rev-vdW-DF2 predicts that ordered Sn0.5Ge0.5O (Cmc21, No. 36) (pressure: 4 GPa) has a volume of 14.9 Å³ per atom. EAM (force field) predicts that Al (Fm-3m) (started as fcc) has a volume of 16.6 Å³ per atom. In the lab, it shows a volume of 16.41 Å³/atom (diffraction). PBE predicts that Ni2AlSb (P4mm) (-1.5% biaxial strain in the (100) plane) has a volume of 14.9 Å³ per atom. PBE gives Cu5In3O4 (C2/m, No. 12) (pressure: 5 GPa) a volume of 15.3 Å³ per atom. PET-OMAD-S (machine-learned potential) predicts that Bi3Y5 (P63/mcm, No. 193) has a volume of 28.1 Å³ per atom. When Bi3Y5 (Pnma) is measured, the volume is 28.87 Å³/atom (diffraction). r2SCAN predicts that La3N3O4Ta2 (I-4m2, No. 119) has a volume of 14.1 Å³ per atom. SCAN predicts that Li2Be2AsSb (P-6m2) has a volume of 17.6 Å³ per atom. r2SCAN predicts that wurtzite AsGa has a volume of 22.9 Å³ per atom. In the lab, AsGa (F-43m) shows a volume of 22.59 Å³/atom (diffraction). PET-OMat-S (machine-learned potential) predicts that AlSb (F-43m) (at 4.5 GPa) has a volume of 28.0 Å³ per atom. As measured, AlSb (F-43m) at ambient pressure has a volume of 28.86 Å³/atom (diffraction). EAM (force field) gives hcp Fe (P63/mmc, No. 194) a volume of 11.9 Å³ per atom. When Fe (Im-3m) is measured, the volume is 11.77 Å³/atom (300 K, diffraction). r2SCAN+rVV10 predicts that AsGaInN (P3m1, No. 156) has a volume of 18.9 Å³ per atom. PBE+D3(BJ) predicts that orthorhombic S2Si (pressure: 4 GPa) has a volume of 20.0 Å³ per atom. As measured, S2Si (Ibam) at ambient pressure has a volume of 24.96 Å³/atom (diffraction).